Calculated properties

- LiHg3 (space group #194): r²SCAN electrical resistivity at 300 K 29.5 micro-ohm cm
- Hf2TlC MAX phase: PBEsol electrical resistivity at 300 K 11.5 micro-ohm cm
- TlLaSe2 (space group #166): r²SCAN+rVV10 magnetic moment per atom 0.00 μB per atom
- lithium metagermanate (space group #36): HSE06 V/N 10.6 Å³/atom [expt.: volume = 10.66 Å³/atom (diffraction)]
- wurtzite-stannite copper magnesium tin sulfide: r²SCAN modulus of rigidity 26 GPa, Young's modulus (Y) 70 GPa
- AgMg2InS4 (space group #31): HSE06 calculated electronic band gap 2.87 eV
- PtHg (space group #123): PBEsol logarithmically averaged phonon energy ħω_log 8.5 meV, λ⟨ω²⟩ 15 meV²
- Ca2SbCl (space group R-3m): r²SCAN+rVV10 (remark: without LO-TO splitting) highest optical phonon frequency at Γ 213 1/cm
- half-Heusler LiAlGe: r²SCAN V/N 17.7 Å³/atom [expt.: volume = 17.81 Å³/atom (293 K, diffraction)]
- Ba2SbCl (space group #166): r²SCAN+rVV10 calculated electronic band gap 1.05 eV
- KGaSi (space group #194): r²SCAN ε_inf 14.42
- scheelite-type lead molybdenum oxide: DD-r²SCANH with spin-orbit coupling calculated electronic band gap 4.22 eV
- sodium zinc antimonide (space group #186): r²SCAN magnetic moment per atom 0.00 μB per atom
- L12 titanium trialuminide (space group #221): PBEsol PBEsol temperature derivative of pressure at constant volume and 300 K 3.94 MPa/K
- Y2SbO2 (space group #139): PBEsol crystal density 5.78 g/cc, density of states at the Fermi energy 0.13 per eV per atom
- TmPt2Si2 (space group #139): r²SCAN, from the Fermi surface direction-averaged plasma frequency 5.22 eV